Computed values

ordered ZnSe₀.₂₅Te₀.₇₅ (P-4m2) by PET-OMAD-S (machine-learned potential) => G_VRH 23.71 GPa, Young's modulus (Voigt–Reuss–Hill average) 61.57 GPa, elastic stiffness coefficient c11 88.91 GPa, elastic stiffness coefficient c12 22.67 GPa, elastic stiffness coefficient c13 41.19 GPa, elastic stiffness coefficient c33 70.45 GPa
niobium, external pressure of 4 GPa by GGA-PBEsol => lattice parameter along the a axis 3.248 Å, D_calc 9.004 g/cm³, mean nearest-neighbor separation 2.813 Å, distance from niobium to the closest atom in its first coordination shell 2.813 Å, maximum first-shell bond length around niobium 2.813 Å, ΔV/V_0 -2.037 %; vs expt.: Nb (Im-3m) at ambient pressure: density = 8.57 g/cm³ (at STP); Nb (cubic, Im-3m) at ambient pressure: a = 3.301 Å
Zr₂HfC₂N (P3m1) by r²SCAN => DOS near E_F (about ±0.2 eV) 0.160 states/eV per atom, G_VRH 187.1 GPa, Young's modulus (Voigt–Reuss–Hill average) 447.1 GPa, elastic stiffness coefficient c11 496.2 GPa, elastic stiffness coefficient c12 121.1 GPa, elastic stiffness coefficient c13 120.5 GPa
γ-vanadium dihydride (Fm-3m), -1.5% biaxial strain parallel to (001) by PET-OMat-S (machine-learned potential) => elastic strain energy 2.278 meV per atom, average in-plane stress (tensile positive) -3.960 GPa
PdHf₂ (I4/mmm) by r²SCAN => ρ_0λ within the basal plane 12.06 10⁻¹⁶ Ω m², ρ_0λ along c 12.21 10⁻¹⁶ Ω m²
Rh₂CaP₂ (I4/mmm) by r²SCAN => ρ_0λ along c 13.62 10⁻¹⁶ Ω m²
boron nitride (P-6m2), -1.5% biaxial strain parallel to (0001) by optB88-vdW => electron band mass 0.79 mₑ
rhombohedral Sb (R-3m) by optB88-vdW => volume 32.1 A^3/atom; vs expt.: volume = 30.21 Å³/atom (299 K, diffraction)
ordered Ga₀.₅Al₀.₅Sb (R-3m) by GGA-PBEsol => volume 23.2 A^3/atom
Zn₂MgSe₃ (I-4m2) by PET-OMat-S (machine-learned potential) => lowest q = 0 optical phonon frequency ν_opt (minus sign if imaginary) 62.81 cm⁻¹, directionally averaged lattice thermal conductivity κ_L at 300 K 11.40 W/mK, basal-plane (⊥ c) lattice thermal conductivity at T = 300 K 12.79 W/mK, mean κ_lat of the monoisotopic crystal at T = 300 K 11.89 W/mK; vs expt.: Zn2MgSe3 (alloy, P63mc): thermal conductivity = 2.287 W/(m K) (295 K, photopyroelectric calorimetry)
V₃HfN₄ (P4/mmm) by r²SCAN => E_form -1.28 eV per atom
SnTa₆Sb (Pm-3) by GGA-PBEsol => K_0 199 GPa
rock-salt lead sulfide, Pmmn before relaxation by GGA-PBEsol => E_form -0.57 eV per atom; vs expt.: formation enthalpy = -100 kJ/mol (298 K)
PtMo (Pmma), +0.75% biaxial strain parallel to (010) by GGA-PBEsol => DOS near E_F (about ±0.2 eV) 0.708 states/eV per atom, Fermi-surface average of v_F 3.876 10⁵ m/s, direction-averaged Drude plasma frequency 5.141 eV, direction-averaged ρλ 9.196 10⁻¹⁶ Ω m², elastic strain energy 3.326 meV per atom, average in-plane stress (tensile positive) 4.723 GPa
tin telluride (R3m) by GGA-PBEsol (remark: without LO-TO splitting) => highest-frequency Γ mode without LO–TO splitting 35 cm⁻¹; vs expt.: SnTe (rock salt, Fm-3m): zone-centre TO phonon = 3.2 meV, or 25.8 cm⁻¹ (4 K)
ilmenite-type zinc metasilicate (R-3) by GGA-PBEsol => E_form -2.28 eV per atom; vs expt.: ZnSiO3 (phase not stated): formation enthalpy = -1260 kJ/mol (298 K)